DFT results

Crystal  Symmetry  System  Method  Remark  Result  experimental value
GeSi2N4  Cc  +2% biaxial strain in the (001) plane, other dimensions held  PBEsol+D3(BJ)  -  CBM effective mass 0.40 m_0  -
2H-tungsten telluride  -  +2.4% equibiaxial strain in (0001), other strain components zero  GLLB-SC  -  calculated lowest direct bandgap 1.066 eV  -
Sr2InSbN4  C2/m  ε_biax = +1.5% in the (001) plane  PBE0@PBE  -  calculated band gap 2.0 eV  -
TiSF2  P4/mmm  -  DFT (r2SCAN)  -  K_0 105 GPa  -
Al2SeS  P-6m2  -  PBE+D3(BJ)  -  formation energy from the elements -0.8 eV atom⁻¹  -
thiospinel CuFeCr4S8  -  -  DFT-PBE  not the ground state  volumetric mass density 3.983 g/cm^3; average nearest-neighbour interatomic distance 2.310 Å; length of lattice vector a 9.911 Å; average Fe-site bond length (4 nearest neighbors) 2.284 Å  a = 9.907 Å (diffraction)
KHgCl3  Pm-3m  -  DFT (LDA)  -  DOS within ~0.2 eV of E_F 0.083 states/eV per atom  -
Zr2Al  I4/mcm  ε_biax = +0.5% in the (001) plane  DFT (r2SCAN)  -  mean atomic volume 21 Å³/atom  -
YSc4N5  Immm  -  PET-OMAD-S (machine-learned potential)  -  polycrystalline shear modulus in the Voigt-Reuss-Hill approximation 151.2 GPa; VRH Young's modulus 359.6 GPa  -
Ba2ZrTiO6  P4/mmm  +2% uniaxial strain along [001]  DFT (r2SCAN)  -  CBM effective mass 0.68 m_0  -
Li2FeTe2  P-4m2  -  rSCAN  not the ground state  DOS within ~0.2 eV of E_F 0.229 states/eV per atom; spin polarization near the Fermi level -99.36 %; maximum spin magnetic moment on a single atom 3.463 μ_B  -
TiTa8AlC6  P-6m2  -  PET-OMat-S (machine-learned potential)  -  wavenumber of the lowest-lying optical phonon at the Brillouin zone centre (negative if imaginary) 30.71 1/cm  -